Compound & Symmetry & Functional & Remark & Volume [Å³/atom] & observed \\
\hline
MnTe & F-43m & TPSS & not the ground state & 32.4 & MnTe (P63/mmc): volume 26.62 Å³/atom (diffraction) \\